{"formula": "HfZrSiGeO8", "sg": "Cm, #8", "xc": "MACE-MPA-0 (machine-learned potential)", "lowest optical phonon at the zone centre (negative if imaginary) [cm⁻¹]": -185.9}
{"formula": "rutile HfO2", "case": "+1.2% uniaxial strain along [100]", "xc": "r2SCAN meta-GGA", "calculated band gap [eV]": 4.59, "measured": "unstrained HfO2 (amorphous): band gap 5.7 eV (electron energy loss spectroscopy)"}
{"formula": "Co3Au3InSn", "sg": "Pmm2", "xc": "MACE-MPA-0 (machine-learned potential)", "volume [Å³ per atom]": 18.0}
{"formula": "BaSr2MgGe2O8", "sg": "P-3m1, #164", "xc": "SevenNet-0+D3(BJ) (machine-learned potential)", "volume [Å³ per atom]": 14.1}
{"formula": "HfWO5", "sg": "I4mm, #107", "xc": "PET-OMAD-S (machine-learned potential)", "remark": "without LO-TO splitting", "top optical phonon [cm⁻¹]": 1019}
{"formula": "K2RbBiCl6", "sg": "Fm-3m, #225", "case": "at 4.5 GPa", "xc": "optB88-vdW", "volume [Å³ per atom]": 32.1}
{"formula": "YS", "sg": "Fm-3m, #225", "case": "on the lattice of LaS", "xc": "PET-MAD-S 1.6 (machine-learned potential)", "longitudinal speed of sound in a polycrystal [km/s]": 4.629, "transverse speed of sound in a polycrystal [km/s]": 2.851, "elastic Debye temperature [K]": 317.8, "measured": "YS (Fm-3m): longitudinal speed of sound 5.79 km/s (from the elastic constants, on a single crystal), transverse speed of sound 3.18 km/s (from the elastic constants, on a single crystal); unstrained YS (Fm-3m): Debye temperature 358 K (single crystal, calorimetric, low-temperature specific heat)"}
{"formula": "HfSn3Se8", "sg": "P-3m1, #164", "xc": "GGA-PBEsol", "calculated band gap [eV]": 0.00}
{"formula": "SiGe7", "sg": "P-43m", "case": "-1.5% biaxial strain in the (001) plane, other dimensions held", "xc": "GGA-PBEsol", "remark": "doubtful: the gap is so narrow that the bands may be crossed or inverted", "calculated smallest direct gap [eV]": 0.199}
{"formula": "ordered W0.5Mo0.5B2", "sg": "P-6m2, #187", "xc": "GGA-PBE", "density of states within about 0.4 eV of the Fermi level [states/eV per atom]": 0.287}
{"formula": "CaLa2Se4", "sg": "I-42d", "case": "on the lattice of CaLa2S4", "xc": "GGA-PBEsol", "hole mass (harmonic mean over directions) [m_e]": 0.601}
{"formula": "MgZnCd2O4", "sg": "Cmc2_1, #36", "case": "-3.6% biaxial strain in the (010) plane, other dimensions held", "xc": "PBEsol+D3(BJ)", "calculated smallest direct gap [eV]": 0.635}
{"formula": "ordered Cd0.625Hg0.375Te", "sg": "Pm, #6", "case": "Pm order with 46% unlike pairs", "xc": "Stillinger-Weber (force field)", "energy relative to the Pm order with 33% unlike pairs [meV/atom]": -0.002}
{"formula": "LiAsF6", "sg": "R-3, #148", "case": "-1% uniaxial strain along [11-20]", "xc": "PBE0@PBE", "calculated smallest direct gap [eV]": 8.380}
{"formula": "AlGe2TaO6", "sg": "Fm-3m", "case": "at 2.5 GPa", "xc": "HSE06@PBE", "calculated smallest direct gap [eV]": 3.187}
{"formula": "Hf2CS2", "sg": "I4/mmm, #139", "xc": "GGA-PBE", "remark": "doubtful", "density of states within about 0.2 eV of the Fermi level [states/eV per atom]": 0.076}
{"formula": "antiperovskite Ti3TlC", "xc": "optB88-vdW", "remark": "without LO-TO splitting", "top optical phonon [cm⁻¹]": 613}
{"formula": "AlCNi3", "sg": "Pm-3m, #221", "case": "-0.75% biaxial strain in the (001) plane", "xc": "GGA-PBE", "density [g/cm³]": 6.716, "mean distance to the nearest neighbour [Å]": 2.032, "shortest distance from Ni to its first shell of neighbours [Å]": 1.873, "longest distance from Ni to its first shell of neighbours [Å]": 1.896, "strain normal to the (001) plane [%]": 0.481}
{"formula": "Pt2SnSi", "sg": "Pmn21", "case": "+1% biaxial strain in the (001) plane", "xc": "GGA-PBE", "density of states within about 0.2 eV of the Fermi level [states/eV per atom]": 0.293}
{"formula": "stannite Cu2HgSiTe4", "sg": "I-42m", "case": "-3.6% biaxial strain in the (001) plane, other dimensions held", "xc": "GGA-PBEsol", "remark": "without LO-TO splitting", "top optical phonon [cm⁻¹]": 389}
{"formula": "Cu2ZnTiS4", "sg": "I-42m, #121", "xc": "PET-OMAD-S (machine-learned potential)", "volume [Å³ per atom]": 18.3}
{"formula": "ordered Cd0.5Zn0.5Te", "sg": "P3m1, #156", "case": "+1% biaxial strain in the (0001) plane", "xc": "GGA-PBE", "lattice constant a [Å]": 4.541, "lattice constant c [Å]": 7.391, "density [g/cm³]": 5.448, "mean distance to the nearest neighbour [Å]": 2.731, "shortest distance from Cd to its first shell of neighbours [Å]": 2.826, "longest distance from Cd to its first shell of neighbours [Å]": 2.850}
{"formula": "PdNi", "sg": "R-3m, #166", "case": "+1% biaxial strain in the (0001) plane", "xc": "WC", "volume [Å³ per atom]": 13.0}
{"formula": "Mg4MnO5", "sg": "I4/mmm", "case": "-1% biaxial strain in the (001) plane", "xc": "GGA-PBEsol", "net moment [μB per atom]": 0.47}
{"formula": "ordered Sn0.2Si0.8C", "sg": "I-4m2, #119", "case": "+1.12% shear strain between [110] and [001]", "xc": "GGA-PBE", "mean electron mass [electron masses]": 0.30}
{"formula": "RbKRhF6", "sg": "F-43m", "case": "+1.5% uniaxial strain along [001]", "xc": "GGA-PBEsol", "density [g/cm³]": 3.805, "mean distance to the nearest neighbour [Å]": 2.157, "shortest distance from Rb to its first shell of neighbours [Å]": 2.963, "longest distance from Rb to its first shell of neighbours [Å]": 2.990}
{"formula": "NaSn2As2", "sg": "R-3m, #166", "case": "-0.5% biaxial strain in the (0001) plane", "xc": "PET-OMat-S (machine-learned potential)", "volume [Å³ per atom]": 26.7, "measured": "unstrained NaSn2As2 (R-3m): volume 25.55 Å³/atom (diffraction)"}
{"formula": "TaMn2", "sg": "P6_3/mmc, #194", "xc": "GGA-PBEsol", "remark": "doubtful", "largest spin moment on one atom [μB]": 0.210}
{"formula": "ordered W0.5Mo0.5O3", "sg": "P2_1, #4", "xc": "PBE0@PBE", "calculated band gap [eV]": 3.61}
{"formula": "LiLaW2S8", "sg": "I-4", "xc": "RPBE", "hole mass (harmonic mean over directions) [m_e]": 1.313}
{"formula": "LaPtSb", "sg": "P-6m2, #187", "xc": "PET-MAD-S 1.6 (machine-learned potential)", "energy of formation [eV per atom]": -1.30}
{"formula": "Bi2WO6", "sg": "Cmce, #64", "case": "-1% uniaxial strain along [001]", "xc": "PET-OMat-S (machine-learned potential)", "volume [Å³ per atom]": 14.0, "measured": "unstrained Bi2WO6 (Pca21): volume 13.55 Å³/atom (diffraction)"}